Ta2Sn3Te10 (P-3m1) by rev-vdW-DF2 → volume 29.9 Å³/atom
ordered TiTa0.5Nb0.5Co6 (P4/mmm), -1.6% uniaxial strain along [100] by r2SCAN meta-GGA → volume 11.3 Å³/atom
Cr2PdTe6 (P-31m) by DFT (PBEsol) → volume 24.3 Å³/atom
ordered Hf2.5Zr0.5CP (Amm2), -1.5% biaxial strain in the (100) plane by HSE06 hybrid DFT → volume 15.6 Å³/atom
Mg2PbBe2Te5 (R3m) by DFT (PBEsol) → volume 30.3 Å³/atom
Pb3O4 (Pbam), at 9 GPa by HSE06 hybrid DFT → volume 15.0 Å³/atom [experiment: Pb3O4 (P42/mbc) at ambient pressure: volume = 18.20 Å³/atom (293 K, diffraction)]
BiTe (Fm-3m) by rSCAN → volume 34.0 Å³/atom [experiment: volume = 33.85 Å³/atom (diffraction)]
Fe6GaTl (P4/mmm), -0.75% biaxial strain in the (001) plane by CHGNet 0.3.0 (machine-learned potential) (remark: doubtful: it relaxed to a cell whose proportions differ from the given one's by over 8%) → volume 13.4 Å³/atom
Pt3AuCd4 (P4/mmm) by DFT (PBEsol) → volume 17.1 Å³/atom
CdO (P6_3mc) by DFT (PBEsol) → volume 16.3 Å³/atom [experiment: CdO (Fm-3m): volume = 12.94 Å³/atom (diffraction)]
WInOCl4 (C2/m) by r²SCAN+rVV10 → volume 22.4 Å³/atom
Sr2LuBiO6 (C2/m), +1.6% biaxial strain in the (010) plane by HSE06 hybrid DFT → volume 14.9 Å³/atom